Simulation summary

Formula  Space group  System  Method  Remark  Result  experimental value
C₁₆H₃₀Si₂  P1̄, No. 2  -  rVV10  without LO-TO splitting  highest phonon wavenumber at q = 0 (without LO–TO splitting) 3040 cm⁻¹  -
Ta₂GaSi  P6₃/mmc, No. 194  -  SOGGA  -  density of electronic states g(E) within roughly 0.2 eV on either side of the Fermi level 0.513 states/eV per atom  -
KRhF₆  R3̄, No. 148  +1% biaxial strain in the (10-10) plane  HSE06  -  maximum local spin moment 1.359 Bohr magnetons  -
Cs2Zn2SbP  P-6m2  P-6m2 order with 50% unlike pairs  GGA-PBEsol  -  volume 31 Å3/atom  -
Sr2ScAgO6  Fm-3m  -  QSGW  -  theoretical direct band gap 2.607 eV  -
Fe₂Ni₃Ge  P3̄m1, No. 164  at 3 GPa  r²SCAN  -  density of electronic states g(E) within roughly 0.4 eV on either side of the Fermi level 0.678 states/eV per atom; spin polarization around the Fermi energy -48.58 %; maximum local spin moment 2.930 Bohr magnetons  -
Pb₂HfO₄  I4/mmm, No. 139  at 12 GPa  evGW0@PBEsol  -  theoretical band gap Eg 2.3 eV  -
MgO  Pm3̄m, No. 221  at 4 GPa  HSE06  -  theoretical band gap Eg 4.5 eV  MgO (rock-salt, Fm-3m) at ambient pressure: band gap = 8.0 eV (approximate value)
Zr₃As₄  I4̄3d, No. 220  -  HSEsol  -  theoretical band gap Eg 0.0 eV  -
RuNi₃Cu₄  Cmm2, No. 35  -  r²SCAN  -  longitudinal wave speed cL in a polycrystal 5.429 km/s; speed of sound (shear waves, polycrystal) 2.700 km/s; Debye temperature from elastic wave velocities 399.8 K  -
TaVCo₂  P2₁/m, No. 11  -  LDA  -  density of electronic states g(E) within roughly 0.2 eV on either side of the Fermi level 0.737 states/eV per atom  -
Pb₂BO₃Br  P321, No. 150  -  r²SCAN  -  me* 0.85 m₀  -
TaNbZn6  P4/mmm  -  SevenNet-l3i5 (machine-learned potential)  -  incompressibility 134 GPa  -
BaNbSb₂O₈  P3̄m1, No. 164  -  r²SCAN  -  volume 18 Å3/atom  -
W₃Au  Pm3̄n, No. 223  +1.6% uniaxial strain along [111]  r²SCAN  doubtful  density of electronic states g(E) within roughly 0.2 eV on either side of the Fermi level 0.592 states/eV per atom  -
Zr2HfS4Se2  Cm  -  MVS  doubtful  me* 0.66 m₀  -
CsPbBr₃  P4/mbm, No. 127  +2.4% biaxial strain in the (001) plane, other dimensions held  GGA-PBEsol  -  directionally averaged hole effective mass (harmonic mean) 0.200 m₀; elastic strain energy 5.398 meV atom⁻¹; average in-plane stress (σxx + σyy)/2 (tensile > 0) 0.910 GPa  unstrained CsPbBr3 (Pnma): hole mass = 0.24 m_e (single crystal, angle-resolved photoelectron spectroscopy)
Hf₂NbSe₃Te₃  P3m1, No. 156  +2% biaxial strain in the (0001) plane, other dimensions held  LAK  -  density of electronic states g(E) within roughly 0.2 eV on either side of the Fermi level 0.426 states/eV per atom  -
PbSn₄S₅  R3̄m, No. 166  -  PET-MAD-S 1.6 (machine-learned potential)  -  elastic stiffness coefficient c44 41.91 GPa; polycrystalline Poisson's ratio ν (Hill average) 0.288; longitudinal wave speed cL in a polycrystal 4.054 km/s; speed of sound (shear waves, polycrystal) 2.212 km/s; Debye temperature from elastic wave velocities 250.7 K  -
Au₂AgCu₂Zn₂  C2/m, No. 12  -  PET-OMat-S (machine-learned potential)  -  volume 15 Å3/atom  -
In₅Ga₃N₄As₄  R3m, No. 160  -  r²SCAN  -  formation enthalpy -0.1 eV atom⁻¹  -
BaSrCrSnO₆  F4̄3m, No. 216  -  HSEsol  -  net magnetization 0.2 μ_B/atom  -
MgSn2P2  Cmc21  -  r2SCAN-L  doubtful: it includes the strain energy of another functional's geometry  formation enthalpy -0.2 eV atom⁻¹  -
Ag₄Ru₅  I4/mmm, No. 139  -  r²SCAN  -  density of electronic states g(E) within roughly 0.2 eV on either side of the Fermi level 0.861 states/eV per atom  -
GdCuO₂  R3̄m, No. 166  -  SOGGA11  -  net magnetization 1.8 μ_B/atom  -
Mg2HgCdTe4  P3m1  -  HSE06  -  theoretical direct band gap 1.381 eV; G_VRH 13.99 GPa; Young's modulus (Voigt–Reuss–Hill average) 37.44 GPa; elastic stiffness coefficient c11 59.20 GPa; elastic stiffness coefficient c12 31.71 GPa; elastic stiffness coefficient c13 25.12 GPa  -
Sn₅SiGe₆  P3m1, No. 156  -3% biaxial strain in the (0001) plane  r²SCAN  -  lattice strain Δd/d0 of the (0001) planes 1.391 %  -
Ga₃AlN₃P  R3m, No. 160  -1.5% biaxial strain in the (0001) plane  GW (G0W0 from HSE06)  -  theoretical direct band gap 1.224 eV  -
NaGeP  R3m, No. 160  -  DD-r2SCANH  -  theoretical band gap Eg 1.4 eV  -
La9Co2Sn3  P-3m1  -  PET-OMat-S (machine-learned potential)  -  lowest optical-branch frequency at the BZ center (negative for an imaginary mode) 27.37 cm⁻¹  -
Ca₂Cu₆P₅  I4/mmm, No. 139  -1.6% biaxial strain in the (001) plane  r²SCAN  -  lattice strain Δd/d0 of the (001) planes 1.441 %  -
UNi₄In  F4̄3m, No. 216  +1.5% uniaxial strain along [110]  HSE06  -  theoretical band gap Eg 0.0 eV  -